First-principles data

Q: What does HSE06 give for TaMo₇ (P4/mmm)?
A: The density of electronic states g(E) within roughly 0.2 eV on either side of the Fermi level is 0.449 states/eV per atom, the G_VRH is 133.9 GPa, the modulus of elasticity (Hill average) is 346.4 GPa, the elastic stiffness c11 is 443.3 GPa, the elastic stiffness c12 is 227.8 GPa and the elastic stiffness c13 is 163.8 GPa.

Q: What does r²SCAN+rVV10 give for BaSrCaFeO₅ (Imm2)?
A: The density of electronic states g(E) within roughly 0.4 eV on either side of the Fermi level is 0.308 states/eV per atom, the spin polarization near the Fermi level is -27.22 % and the largest atomic spin magnetic moment is 2.536 Bohr magnetons.

Task: estimate the PBEsol result for Fe₂GaC (C2/m) (remark: not the ground state; doubtful: it relaxed to a cell whose proportions differ from the given one's by over 8%).
Answer: net magnetization 0.41 μB per atom

Q: What does PET-OMat-S (machine-learned potential) give for CaCoMnGe₂ (I4̄m2)?
A: The frequency of the lowest Γ-point optical mode (negative values denote imaginary frequencies) is 107.5 cm^-1.

Q: What does PBEsol give for Fe₃Zn (P4/mmm) (remark: doubtful: it relaxed to a cell whose proportions differ from the given one's by over 8%)?
A: The frequency of the lowest Γ-point optical mode (negative values denote imaginary frequencies) is 140.1 cm^-1.

Task: estimate the HISS result for La₇In (Fm3̄m) (+3% uniaxial strain parallel to [110]) (remark: without LO-TO splitting).
Answer: highest-frequency Γ mode without LO–TO splitting 92 cm^-1

Q: What does PBEsol give for delafossite PdCoO₂ (remark: doubtful: two programs disagree under PBEsol)?
A: The Drude ħω_p (c-axis component) is 0.345 eV and the ρλ product along [001] is 1848 10⁻¹⁶ Ω m².
Measurements on it find a plasma energy of 0.285 eV (along c, at room temperature, from a fit to reflectance spectra, on a single crystal).

Task: estimate the PBEsol result for Zr₅Te (C2/m) (remark: without LO-TO splitting).
Answer: highest-frequency Γ mode without LO–TO splitting 185 cm^-1

Q: What does PBEsol give for Ti₆O (P3̄1m)?
A: The atomic volume is 14.8 Å^3/atom.
In experiments on it, the volume is 15.43 Å³/atom (diffraction).

Task: estimate the HSE06 result for Ru₃Rh (Pm3̄m) (remark: doubtful: it includes the strain energy of another functional's geometry).
Answer: E_form 0.10 eV per atom

Q: What does HSE12s give for Sc₃Ir₃Co₃AlIn₂ (Imm2)?
A: The density of electronic states g(E) within roughly 0.4 eV on either side of the Fermi level is 0.223 states/eV per atom and the ΔH_mix relative to ScIrCoAl (F4̄3m) and ScIrCoIn (F4̄3m) is 2.136 meV per atom.

Task: estimate the WC result for FeCuC5N6O (I4mm) (-1.2% biaxial strain in the (001) plane).
Answer: largest atomic spin magnetic moment 0.627 Bohr magnetons

Task: estimate the vdW-DF-cx result for ScWF6 (Fm-3m).
Answer: density of electronic states g(E) within roughly 0.2 eV on either side of the Fermi level 1.373 states/eV per atom

Task: estimate the SevenNet-l3i5 (machine-learned potential) result for CdZn₃Te₄ (R3m) (+3% uniaxial strain parallel to [112̄0]).
Answer: atomic volume 31.5 Å^3/atom

Q: What does HSE06 give for RuW₃CN₃ (P6̄m2) (remark: doubtful: it includes the strain energy of another functional's geometry)?
A: The E_form is 0.11 eV per atom.

Task: estimate the SCAN result for Mg₅Ni (P4/mmm).
Answer: density of electronic states g(E) within roughly 0.2 eV on either side of the Fermi level 0.431 states/eV per atom

Q: What does LDA give for Ba₂CaSe₃ (P3̄m1)?
A: The frequency of the lowest Γ-point optical mode (negative values denote imaginary frequencies) is 66.72 cm^-1.

Task: estimate the PBEsol result for Au2SbAsS4 (P1) (remark: doubtful).
Answer: static dielectric constant κ 20.5

Task: estimate the GFN1-xTB (tight binding) result for Ga₃Al₂PAs₄ (R3m) (-2.4% uniaxial strain parallel to [112̄0]).
Answer: frequency of the lowest Γ-point optical mode (negative values denote imaginary frequencies) 36.20 cm^-1

Task: estimate the LC-ωPBE result for Pb₂GeTe₂F₂ (P4̄m2).
Answer: atomic volume 25.5 Å^3/atom

Task: estimate the PET-OMat-S+D3(BJ) (machine-learned potential) result for Tl₂Ga₂Se₃Te (R3m) ((0001) biaxial strain, ε_∥ = +2.4%, ε_⊥ = 0).
Answer: total energy per atom referenced to zero strain 8.077 meV per atom and average in-plane stress (tensile positive) 1.763 GPa

Task: estimate the PBEsol result for CaZn4Se4Te (Imm2) (+3% shear strain between [100] and [010]).
Answer: frequency of the lowest Γ-point optical mode (negative values denote imaginary frequencies) 21.85 cm^-1

Task: estimate the optB88-vdW result for Pt₂Se₃Te (P3m1) (-1% uniaxial strain parallel to [11̄00]).
Answer: calculated bandgap energy 0.00 eV

Q: What does LDA give for Mo2SiGe (Cmmm)?
A: The atomic volume is 14.5 Å^3/atom.